First-principles data

formula & symmetry & case & experimental value & functional & computed band gap [eV] \\
\hline
monoclinic ScLa$_4$SbSe$_2$ & P2/m & lattice parameters set to La$_4$BiSbSe$_2$ values & - & HISS & 0.0 \\
orthorhombic Cd$_3$MgTe$_4$ & Amm2 & - & - & DFT-PBEsol & 1.0 \\
orthorhombic Al$_2$Ni$_2$Pd$_2$TiHf & Pmn2$_1$ & under biaxial strain of +2% in the (001) plane & - & DFT-r2SCAN & 0.0 \\
orthorhombic MgCdSe$_2$ & Cmc2$_1$ & - & - & TPSSh & 1.3 \\
Ca2Pt2Pd2P3 & I-4m2 & - & - & AM05 & 0.0 \\
trigonal GaSc$_4$YN$_6$ & P3m1 & - & - & WC & 0.2 \\
trigonal ZnCo$_3$Mn$_5$Ta$_3$ & P3m1 & - & - & DFT-HSE06 & 0.0 \\
chloranil (C$_6$Cl$_4$O$_2$) & - & P = 1.5 GPa & - & HSE06+D3(BJ) & 2.3 \\
tetragonal AgZrMg$_2$ & I4/mmm & - & - & DFT-r2SCAN & 0.0 \\
orthorhombic InScY$_2$N$_4$ & Pmmm & lattice parameters set to Y$_2$ScGaN$_4$ values & - & DFT-HSE06 & 1.8 \\
rhombohedral LuAlO$_3$ (LuAP) & R3m & - & - & Hartree-Fock & 14.0 \\
NbReS$_{8}$Zr$_{2}$ & Imm2, No. 44 & - & - & vdW-DF2 & 0.0 \\
tetragonal AuNa$_2$K$_3$O$_2$Te & P$\bar{4}$m2 & - & - & DFT-HSE06 & 2.7 \\
β-lead monoxide & - & - & band gap = 2.7 eV (at an unstated temperature) & HSE06+D3 & 3.1 \\
Pb3MgTeSSe2 & C2/m & - & - & DFT-HSE06 & 1.1 \\
tetragonal MoV$_4$Si$_3$ & I4/mcm & lattice parameters set to Nb$_4$MoSi$_3$ values & - & DFT-r2SCAN & 0.0 \\
rhombohedral InGeTe$_3$ & R$\bar{3}$ & (0001) plane strained biaxially by -4.5%, remaining dimensions unchanged & - & HSE06+D3 & 0.6 \\
hexagonal Zr$_4$C$_2$SbS & P$\bar{6}$m2 & - & - & HISS & 0.0 \\
rhombohedral GaIn$_3$Se$_4$ & R3m & - & - & r2SCAN+D3(BJ) & 0.8 \\
Sr3Lu2O5Te & P4/mmm & - & - & r2SCAN0 & 4.1 \\
monoclinic HgCdSn$_2$Se$_4$ & P2/m & lattice parameters set to Sn$_2$CdHgS$_4$ values & - & DFT-HSE06 & 0.0 \\
CaLa2SnO6 & R-3 & - & - & evGW0@r2SCAN & 6.6 \\
Hf3InN & Pm-3m & on the lattice of Ti3InN & - & DFT-PBEsol & 0.0 \\
trigonal MoW$_5$N$_6$ & P3m1 & under biaxial strain of -1% in the (0001) plane & - & DFT-HSE06 & 0.0 \\